{"formula": "In4NAs3", "sg": "Amm2", "xc": "HSEsol", "density of states N(E) averaged over approximately E_F ± 0.2 eV [states/eV per atom]": 0.083}
{"formula": "tetragonal ordered Mg₀.₄Zn₀.₆Se", "sg": "No. 139", "xc": "LDA", "density of states N(E) averaged over approximately E_F ± 0.2 eV [states/eV per atom]": 0.233}
{"formula": "orthorhombic ordered PdGe₀.₅Si₀.₅", "sg": "No. 26", "xc": "OFR2", "density of states N(E) averaged over approximately E_F ± 0.2 eV [states/eV per atom]": 0.238}
{"formula": "cubic CdLaYAl", "sg": "No. 216", "xc": "HSE06", "density of states N(E) averaged over approximately E_F ± 0.2 eV [states/eV per atom]": 0.546, "mean magnitude of the group velocity on the Fermi surface [10⁵ m/s]": 4.308, "Hill-averaged shear modulus G_H [GPa]": 34.31, "Young's modulus E in the Hill approximation [GPa]": 85.57, "c11 [GPa]": 81.10, "c12 [GPa]": 44.02}
{"formula": "Nb3Ta2Mo4", "sg": "P-3m1", "xc": "HSE06", "remark": "doubtful", "density of states N(E) averaged over approximately E_F ± 0.2 eV [states/eV per atom]": 0.633}
{"formula": "IrCu", "sg": "R-3m", "xc": "optB88-vdW", "density of states N(E) averaged over approximately E_F ± 0.2 eV [states/eV per atom]": 1.228, "mean magnitude of the group velocity on the Fermi surface [10⁵ m/s]": 3.554, "orientationally averaged unscreened plasma frequency [eV]": 6.799, "Drude plasma frequency for light polarized in the basal plane [eV]": 7.452, "free-carrier plasma energy in the c direction [eV]": 5.253, "orientation-averaged ρλ product [10⁻¹⁶ Ω m²]": 5.522}
{"formula": "cubic Sr₂AuCu", "sg": "No. 225", "xc": "HSE06", "density of states N(E) averaged over approximately E_F ± 0.2 eV [states/eV per atom]": 0.726, "mean magnitude of the group velocity on the Fermi surface [10⁵ m/s]": 6.207, "Hill-averaged shear modulus G_H [GPa]": 15.52, "Young's modulus E in the Hill approximation [GPa]": 39.86, "c11 [GPa]": 53.59, "c12 [GPa]": 19.40}
{"formula": "A15 V3Au", "sg": "Pm-3n", "case": "+1.2% biaxial strain in the (001) plane", "xc": "HSE06", "remark": "doubtful: the average over energy may be far from the value at the Fermi level itself, and can even change the other way", "density of states N(E) averaged over approximately E_F ± 0.2 eV [states/eV per atom]": 0.768}
{"formula": "hexagonal PtNi₅", "sg": "No. 187", "case": "(0001) in-plane biaxial strain of -1.5%", "xc": "HSEsol", "density of states N(E) averaged over approximately E_F ± 0.2 eV [states/eV per atom]": 0.340, "spin polarization around the Fermi energy [%]": -35.01, "highest spin moment of any atom [μ_B]": 1.114}
{"formula": "Sc3AlO", "sg": "Pm-3m", "case": "on the lattice of Sc3GaO", "xc": "r²SCAN+rVV10", "density of states N(E) averaged over approximately E_F ± 0.2 eV [states/eV per atom]": 0.614, "orientationally averaged unscreened plasma frequency [eV]": 3.810, "orientation-averaged ρλ product [10⁻¹⁶ Ω m²]": 13.18}
{"formula": "tetragonal TiVW₆", "sg": "No. 123", "xc": "r2SCAN", "remark": "doubtful: the average over energy may be far from the value at the Fermi level itself, and can even change the other way", "density of states N(E) averaged over approximately E_F ± 0.2 eV [states/eV per atom]": 0.559}
{"formula": "rhombohedral ZrMo₄", "sg": "No. 166", "xc": "r2SCAN", "density of states N(E) averaged over approximately E_F ± 0.2 eV [states/eV per atom]": 0.525}
{"formula": "tetragonal BaAu₂Zn₂", "sg": "No. 139", "xc": "PBEsol", "density of states N(E) averaged over approximately E_F ± 0.2 eV [states/eV per atom]": 0.458}
{"formula": "Ag2ZnSn", "sg": "I-4m2", "xc": "HSE03", "density of states N(E) averaged over approximately E_F ± 0.2 eV [states/eV per atom]": 0.305, "mean magnitude of the group velocity on the Fermi surface [10⁵ m/s]": 11.32}
{"formula": "VIr3", "sg": "Pm-3m", "xc": "vdW-DF3-opt2", "density of states N(E) averaged over approximately E_F ± 0.2 eV [states/eV per atom]": 0.562, "mean magnitude of the group velocity on the Fermi surface [10⁵ m/s]": 4.723, "energy relative to the P63/mmc phase [meV per atom]": 23.16}
{"formula": "trigonal SnGe₂", "sg": "No. 164", "case": "(0001) in-plane biaxial strain of -1%", "xc": "HSE06", "density of states N(E) averaged over approximately E_F ± 0.2 eV [states/eV per atom]": 0.021, "energy difference ΔE with respect to the unstrained lattice [meV per atom]": 2.340, "average of the two in-plane principal stresses (tension taken as positive) [GPa]": -1.436}
{"formula": "Mg2CdPt3Zn2", "sg": "Immm", "xc": "HSE06", "density of states N(E) averaged over approximately E_F ± 0.2 eV [states/eV per atom]": 0.204}
{"formula": "rhombohedral Au₃B₂", "sg": "No. 167", "case": "at the lattice parameters of Pt₃B₂", "xc": "PBEsol", "density of states N(E) averaged over approximately E_F ± 0.2 eV [states/eV per atom]": 0.345}
{"formula": "orthorhombic HfMo₂N", "sg": "No. 65", "xc": "MS2", "density of states N(E) averaged over approximately E_F ± 0.2 eV [states/eV per atom]": 0.768, "mean magnitude of the group velocity on the Fermi surface [10⁵ m/s]": 3.543}
{"formula": "orthorhombic HfGe₂", "sg": "No. 70", "case": "at the lattice parameters of TiGe₂", "xc": "LAK", "density of states N(E) averaged over approximately E_F ± 0.2 eV [states/eV per atom]": 0.251}
{"formula": "Mn2CoSn", "sg": "F-43m", "case": "-2% biaxial strain in the (111) plane", "xc": "r2SCAN", "density of states N(E) averaged over approximately E_F ± 0.2 eV [states/eV per atom]": 0.358, "mean magnitude of the group velocity on the Fermi surface [10⁵ m/s]": 5.271, "energy difference ΔE with respect to the unstrained lattice [meV per atom]": 9.472, "average of the two in-plane principal stresses (tension taken as positive) [GPa]": -5.028}
{"formula": "SnCuGe", "sg": "F-43m", "xc": "MS0", "remark": "doubtful", "density of states N(E) averaged over approximately E_F ± 0.2 eV [states/eV per atom]": 0.476, "mean magnitude of the group velocity on the Fermi surface [10⁵ m/s]": 10.15}
{"formula": "zinc blende CoN", "case": "-4.5% strain applied along the [110] axis", "xc": "optB88-vdW", "density of states N(E) averaged over approximately E_F ± 0.2 eV [states/eV per atom]": 0.733, "mean magnitude of the group velocity on the Fermi surface [10⁵ m/s]": 4.785, "energy difference ΔE with respect to the unstrained lattice [meV per atom]": 9.984, "uniaxial stress (tension positive) [GPa]": -7.277}
{"formula": "Ni2CoGa", "sg": "F-43m", "xc": "WC", "density of states N(E) averaged over approximately E_F ± 0.2 eV [states/eV per atom]": 1.470, "mean magnitude of the group velocity on the Fermi surface [10⁵ m/s]": 1.720, "spin polarization around the Fermi energy [%]": -64.83, "highest spin moment of any atom [μ_B]": 1.126}
{"formula": "MgLa2Al", "sg": "Fm-3m", "xc": "HSE06", "density of states N(E) averaged over approximately E_F ± 0.2 eV [states/eV per atom]": 0.586, "mean magnitude of the group velocity on the Fermi surface [10⁵ m/s]": 3.145}
{"formula": "TiTaMnNi", "sg": "F-43m", "xc": "r²SCAN+SOC", "density of states N(E) averaged over approximately E_F ± 0.2 eV [states/eV per atom]": 1.077, "mean magnitude of the group velocity on the Fermi surface [10⁵ m/s]": 2.761}
{"formula": "tetragonal Mo₄Cu", "sg": "No. 87", "xc": "HSE06", "density of states N(E) averaged over approximately E_F ± 0.2 eV [states/eV per atom]": 0.647}
{"formula": "tetragonal TaCuAl", "sg": "No. 129", "xc": "r²SCAN+SOC", "density of states N(E) averaged over approximately E_F ± 0.2 eV [states/eV per atom]": 0.496}
{"formula": "γ′-Ni₃Al", "sg": "No. 221", "xc": "optB86b-vdW", "density of states N(E) averaged over approximately E_F ± 0.2 eV [states/eV per atom]": 0.903, "mean magnitude of the group velocity on the Fermi surface [10⁵ m/s]": 2.394, "spin polarization around the Fermi energy [%]": -40.78, "highest spin moment of any atom [μ_B]": 0.253, "expt.": "ordered moment 0.075 μB (cubic Cu3Au type (L1_2), for Ni, magnetisation)"}
{"formula": "orthorhombic TaMoPt₂", "sg": "No. 65", "xc": "PBEsol", "density of states N(E) averaged over approximately E_F ± 0.2 eV [states/eV per atom]": 0.726, "mean magnitude of the group velocity on the Fermi surface [10⁵ m/s]": 3.879, "Hill-averaged shear modulus G_H [GPa]": 144.7, "Young's modulus E in the Hill approximation [GPa]": 371.5, "orientationally averaged unscreened plasma frequency [eV]": 5.259, "orientation-averaged ρλ product [10⁻¹⁶ Ω m²]": 9.780}
{"formula": "orthorhombic CaPtPb₂O₆", "sg": "No. 65", "case": "external pressure of 7.5 GPa", "xc": "mBEEF", "density of states N(E) averaged over approximately E_F ± 0.2 eV [states/eV per atom]": 0.129}
{"formula": "rhombohedral BaPd₂Si", "sg": "No. 166", "xc": "optB88-vdW", "density of states N(E) averaged over approximately E_F ± 0.2 eV [states/eV per atom]": 0.593, "mean magnitude of the group velocity on the Fermi surface [10⁵ m/s]": 5.735}